First-principles data

cubic CdS(110) surface [F-43m], 4.2 Å thick film by PBE0@PBE → conduction band minimum below the vacuum level 3.2 eV; vs experiment: CdS (P63mc): electron affinity 4.8 eV (single crystal, photoemission)